1. Pt8W (I4/mmm), Ag_Pt defect (next to 10 Pt and 2 W), on 1 of 24 sublattice sites: DFT (PBEsol) substitution energy 0.63 eV
2. tritin tetroxide (Sn3O4) (P21/c), W_Sn defect (6-fold site), on 1 of 12 sublattice sites: HSE12s (remark: doubtful: the moment doesn't fit the electron count, so bands are partly filled on this k-mesh) theoretical widest gap near the Fermi level 1.009 eV, theoretical gap between filled and empty levels 0.000 eV, net spin moment of the cell 1.5 μB, largest spin moment on one atom 0.728 μB; vs expt.: Sn3O4 (P21/c): band gap 2.61 eV (nanostructure, diffuse reflectance)
3. HfSiO4 (I41/amd), Re substituting for Hf, 1 in 8: DFT (PBEsol) lattice constant a 6.562 Å, lattice constant c 5.969 Å, change in volume per atom -0.549 %
4. Sn3Ge4C (P3m1), (11-20) face, slab thickness = 4.0 Å: HSE06 hybrid DFT density of states within about 0.2 eV of the Fermi level 0.362 states/eV per atom
5. Ag2GeSbS4 (Pmn21), Se_S defect (site 2 of 3), on 1 of 16 sublattice sites: r2SCAN+SOC (remark: doubtful: it includes the strain energy of another functional's geometry) substitution energy -0.14 eV
6. Ni4PdCo (P3m1), (11-20) face, slab thickness = 6.3 Å: EAM (force field) surface energy 1.90 J/m2
7. Rh6Mg5Te (Cmmm), (0 1 0) face, slab thickness = 13.1 Å: DFT (PBEsol) surface energy 1.77 J/m2
8. AuAg2Ca3PSb2 (Amm2): r2SCAN+rVV10 (remark: doubtful: it includes the strain energy of another functional's geometry) formation energy -0.79 eV/atom
9. Cu3AgLa2As4 (P-4m2), O_i (q = 0) defect, 30 atoms per supercell, pure elements as reference: HSE06 hybrid DFT (remark: doubtful: it includes the strain energy of another functional's geometry) formation energy -1.64 eV
10. Sc3O (R-3c), (10-10) face, slab thickness = 6.4 Å: DFT (PBEsol) work function 3.09 eV
11. Cd3SSeTe (P63mc), (10-10) face, slab thickness = 7.5 Å: mBEEF ionization energy 5.62 eV
12. BaSiP2O8 (C2/m), Sn_P defect, on 1 of 8 sublattice sites: r2SCAN+D3(BJ) substitution energy 7.31 eV
13. CuK2Rb3As2 (R-3m): optB88-vdW (remark: doubtful) hole mass (harmonic mean over directions) 1.310 m_e
14. ZrTaSnSe6 (Cm): PET-OMat-S (machine-learned potential) (remark: doubtful: it includes the strain energy of another functional's geometry) formation energy -0.80 eV/atom
15. germanium diselenide (GeSe2) (I-42d), Li_Ge defect, on 1 of 10 sublattice sites: DFT (PBEsol) (remark: doubtful: the moment doesn't fit the electron count, so bands are partly filled on this k-mesh) theoretical widest gap near the Fermi level 0.753 eV, theoretical gap between filled and empty levels 0.000 eV; vs expt.: undoped GeSe2 (amorphous): optical gap 2.1 eV (298 K)
16. Pd2Te3 (R-3m), V_Te (q = 0) defect (6-fold site), 35-atom supercell, Pd-rich conditions: r2SCAN+D3(BJ) formation energy 1.25 eV